Within PBEsol, Mg3V2O8 in R-3m is found to have an enthalpy of formation of -2.5 eV/atom. calcium titanium nitride (Ca4TiN4) in P-1 was studied in r2SCAN, where its hole effective mass (harmonic mean over directions) equals 1.585 m_e. Within PET-OMat-S+D3(BJ) (machine-learned potential), Cs1 H5 O8 P2 in P-1 (-1.5% biaxial strain in the (100) plane) is found to have an average volume per atom of 12 Å^3/atom. As measured, unstrained Cs1 H5 O8 P2 (P-1) has a volume of 12.22 Å³/atom (diffraction). Within sX-LDA, C23H11F5O2S2 in P-1 (at 2 GPa) is found to have a calculated E_g^dir of 1.689 eV.